Simulation summary

compound  symmetry  case  functional  result  experiment
In3AlN4  Pm  +0.75% biaxial strain in the (100) plane  r2SCAN  lattice constant a 5.527 Å; lattice constant b 3.445 Å; lattice constant c 6.016 Å; density 6.196 g/cm³; mean distance to the nearest neighbour 2.027 Å; shortest distance from N to its first shell of neighbours 1.886 Å  -
CNi8O  P4/mmm  uniaxial strain ε = +1% along [001]  PBEsol  lattice constant a 3.690 Å; lattice constant c 7.456 Å; density 8.136 g/cm³; mean distance to the nearest neighbour 1.982 Å; shortest distance from C to its first shell of neighbours 1.796 Å; longest distance from C to its first shell of neighbours 1.845 Å  -
C7NbTa6  Immm  (001) plane strained biaxially by -1%  r2SCAN  lattice constant a 3.122 Å; lattice constant b 4.425 Å; lattice constant c 22.23 Å; density 13.65 g/cm³; mean distance to the nearest neighbour 2.212 Å; shortest distance from C to its first shell of neighbours 2.212 Å  -
hafnium titanate (HfTiO4)  C2  (001) plane strained biaxially by -2%  PBEsol  lattice constant a 5.378 Å; lattice constant b 5.384 Å; lattice constant c 5.800 Å; density 6.484 g/cm³; mean distance to the nearest neighbour 1.965 Å; shortest distance from Ti to its first shell of neighbours 1.946 Å  unstrained HfTiO4 (Pbcn): density 7.21 g/cm³
CoKO2  Cmme  (001) plane strained biaxially by +3%  LDA  lattice constant a 5.371 Å; lattice constant b 5.374 Å; lattice constant c 7.551 Å; density 3.963 g/cm³; mean distance to the nearest neighbour 2.018 Å; shortest distance from O to its first shell of neighbours 1.720 Å  unstrained CoKO2 (tetragonal, P4/nmm): density 3.65 g/cm³ (powder, directly measured, not X-ray density)
NbO6Pb2Sb  Amm2  -  PBE  lattice constant a 8.003 Å; lattice constant b 6.229 Å; lattice constant c 7.726 Å; density 6.252 g/cm³; mean distance to the nearest neighbour 2.004 Å; shortest distance from O to its first shell of neighbours 1.829 Å  -
hexagonal molybdenum phosphide  -  -  PBE  lattice constant a 3.239 Å; lattice constant c 3.194 Å; density 7.262 g/cm³; mean distance to the nearest neighbour 2.459 Å  a = 3.223, c = 3.191 Å (WC type), density 7.34 g/cm³ (hexagonal, 298 K)
VCrSe2  C2/m  -  PBE  lattice constant a 6.237 Å; lattice constant b 3.866 Å; lattice constant c 6.005 Å; density 5.986 g/cm³; mean distance to the nearest neighbour 2.576 Å; β of the conventional cell 91.78 °  -
CSi3Y5  P63/mcm  -  PBE  lattice constant a 8.463 Å; lattice constant c 6.414 Å; density 4.514 g/cm³; mean distance to the nearest neighbour 2.774 Å  -
BaSi2  P6/mmm  -  PBEsol  lattice constant a 4.091 Å; lattice constant c 4.995 Å; density 4.438 g/cm³; mean distance to the nearest neighbour 2.720 Å; shortest distance from Si to its first shell of neighbours 2.362 Å; longest distance from Si to its first shell of neighbours 2.362 Å  a = 4.39, c = 4.83 Å (diffraction); BaSi2 (orthorhombic BaSi2 type, Pnma): density 3.54 g/cm³
β-nickel monoaluminide  -  -  PBEsol  lattice constant a 2.863 Å; density 6.065 g/cm³; mean distance to the nearest neighbour 2.479 Å; shortest distance from Ni to its first shell of neighbours 2.479 Å; longest distance from Ni to its first shell of neighbours 2.479 Å  a = 2.887 Å (B2), density 5.86 g/cm³
ScGaTa2O8  Imm2  at 5 GPa  PBE  lattice constant a 6.627 Å; lattice constant b 6.690 Å; lattice constant c 6.193 Å; density 7.314 g/cm³; mean distance to the nearest neighbour 1.975 Å; shortest distance from Ta to its first shell of neighbours 1.931 Å  -
SrZrFe4  F-43m  at 4 GPa  PBE  lattice constant a 7.213 Å; density 7.120 g/cm³; mean distance to the nearest neighbour 2.689 Å; shortest distance from Sr to its first shell of neighbours 2.991 Å; longest distance from Sr to its first shell of neighbours 3.123 Å  -
B6Co21Tb2  Fm-3m  -  PBE  lattice constant a 10.67 Å  -
Pb2SnTiO6  R3m  +1.6% uniaxial strain along [0001]  PBE  lattice constant a 5.720 Å; lattice constant c 14.42 Å; density 8.255 g/cm³; mean distance to the nearest neighbour 2.080 Å; shortest distance from Sn to its first shell of neighbours 2.035 Å; longest distance from Sn to its first shell of neighbours 2.155 Å  -
Bi3N8V3  Pm  uniaxial strain ε = -1.6% along [100]  PBE  lattice constant a 7.724 Å; lattice constant b 3.399 Å; lattice constant c 9.414 Å; density 6.366 g/cm³; mean distance to the nearest neighbour 1.940 Å; shortest distance from Bi to its first shell of neighbours 2.214 Å  -
InNbS3  -  two-dimensional structure  LDA  lattice constant a 3.714 Å; mean distance to the nearest neighbour 2.382 Å; height between the outermost atoms 6.226 Å; shortest distance from In to its first shell of neighbours 2.486 Å; longest distance from In to its first shell of neighbours 2.732 Å  -
AsGaInSb  R3m  uniaxial strain ε = -2% along [0001]  PBEsol  lattice constant a 4.332 Å; lattice constant c 20.92 Å; density 5.585 g/cm³; mean distance to the nearest neighbour 2.599 Å; shortest distance from In to its first shell of neighbours 2.608 Å; longest distance from In to its first shell of neighbours 2.732 Å  -
Al2LaO6Y  P-3m1  -  PBEsol  lattice constant a 3.570 Å; lattice constant c 11.32 Å; density 5.020 g/cm³; mean distance to the nearest neighbour 1.944 Å  -
MnP3V3  C2/m  -  PBE  lattice constant a 13.10 Å; lattice constant b 3.198 Å; lattice constant c 8.700 Å; β of the conventional cell 99.40 °  -
Al2InO6Sc  R3  -  PBEsol  lattice constant a 5.127 Å; lattice constant c 13.59 Å; density 4.989 g/cm³; mean distance to the nearest neighbour 1.963 Å  -
L10 FeNi  -  -  PBE  lattice constant a 2.516 Å; lattice constant c 3.573 Å; density 8.410 g/cm³; mean distance to the nearest neighbour 2.516 Å  a = 2.533, c = 3.582 Å (tetrataenite, X-ray diffraction); FeNi (tetrataenite, P4/mmm): density 8.275 g/cm³ (calculated from cell)
LaLuAl2O6  I-42m  +2% uniaxial strain along [110]  PBE  lattice constant a 5.348 Å; lattice constant c 7.535 Å; density 7.152 g/cm³; mean distance to the nearest neighbour 2.007 Å; shortest distance from La to its first shell of neighbours 2.486 Å; longest distance from La to its first shell of neighbours 2.936 Å  -
GaInP2  P3m1  uniaxial strain ε = -0.8% along [0001]  LDA  lattice constant a 3.961 Å; lattice constant c 12.99 Å; density 4.636 g/cm³; mean distance to the nearest neighbour 2.395 Å; shortest distance from P to its first shell of neighbours 2.330 Å; longest distance from P to its first shell of neighbours 2.515 Å  -